Computed values

Formula, Symmetry, System, Method, Result, observed
ScAgF4, P4/mmm, -, SevenNet-0 (machine-learned potential), atomic volume 13.2 Å^3/atom, -
MgV2Se4, "C2/m, monoclinic", -, SevenNet-l3i5 (machine-learned potential), formation energy -0.85 eV per atom, -
LiAgGa2Se4, I-42m, on the lattice of LiAgGa2S4, DD-PBE0+SOC, theoretical band-gap energy 2.17 eV, "unstrained Li0.5Ag0.5GaSe2 (alloy, I-42d): band gap 2.2 eV"
ZrMo2O8, Pmn21, +2% uniaxial strain along [010], DFT (PBEsol), elastic strain energy 0.918 meV per atom; stress along the uniaxial loading direction (positive for tension) 0.793 GPa, -